{"compound": "HfZrS2Te2", "system": "neutral Te monovacancy (V_Te) (next to 1 Hf and 2 Zr) in a sheet, 36-atom supercell", "method": "hybrid DFT (HSE06)", "remark": "doubtful", "ionization energy [eV]": 4.75}
{"compound": "intermetallic Li3Al2", "system": "(10-11) film, roughly 11 Å in thickness, a {411} face of the cubic parent, outermost lithium substituted with zinc", "method": "PBE+D3", "near-Fermi-level density of states (DOS, window half-width ≈ 0.2 eV) [states/eV per atom]": 0.247}
{"compound": "Ba3B6SnGeO16", "space_group": "P1", "method": "DFT-PBEsol", "mean atomic volume [Å³/atom]": 12.2}
{"compound": "HfSnS2Se2", "space_group": "Pm", "system": "sheet, layer number N = 1", "method": "MACE-MPA-0+D3(BJ) (machine-learned potential)", "heat of formation [eV per atom]": -0.86}
{"compound": "Fe2GeSi", "space_group": "P21", "system": "(100) facet, 9.1-Å-thick slab", "method": "DFT-PBE", "magnetization M [μB/atom]": 0.63}
{"compound": "magnesium zinc cadmium oxide (MgZnCd4O6)", "space_group": "Cm", "method": "SevenNet-0 (machine-learned potential)", "modulus of rigidity (Hill average) [GPa]": 24.30, "polycrystalline Young's modulus (Hill) [GPa]": 67.43, "Γ-point frequency of the computational cell's topmost phonon branch [cm-1]": 498.3, "mixing energy relative to MgZn5O6 and MgCd5O6 in the Cm structure [meV atom⁻¹]": 2.999, "Hill-averaged Poisson ratio": 0.387, "isotropic aggregate VP [km s⁻¹]": 4.800}
{"compound": "SnGeS2Se2", "space_group": "Pm", "system": "sheet, 2 monolayers", "method": "PBE+D3(BJ)", "remark": "doubtful", "electron affinity [eV]": 5.42}
{"compound": "Mg4P2Se", "space_group": "P4/mmm", "method": "DFT-PBE", "lattice parameter along the a axis [Å]": 5.372, "c-axis lattice parameter [Å]": 5.267}
{"compound": "AlB2-type HfB2", "space_group": "P6/mmm", "method": "WC", "near-Fermi-level density of states (DOS, window half-width ≈ 0.4 eV) [states/eV per atom]": 0.089}
{"compound": "niobium molybdenum arsenide (NbMoAs2)", "space_group": "Imm2", "method": "PET-OMat-S (machine-learned potential)", "mean atomic volume [Å³/atom]": 17.1}
{"compound": "alpha-V2O5", "system": "Sn on the vanadium site (Sn_V), 12.5% Sn doping", "expt.": "undoped V2O5 (orthorhombic layered (Pmmn)): optical gap 2.38 eV (optical reflectance)", "method": "PBE+D3(BJ)", "computed widest DOS gap near the Fermi level EF [eV]": 0.514, "computed HOMO-LUMO gap [eV]": 0.410}
{"compound": "CrSBr", "space_group": "Pmmn", "system": "sheet, 2 layers", "method": "MS2", "highest spin magnetic moment among all atomic sites [μB]": 2.931}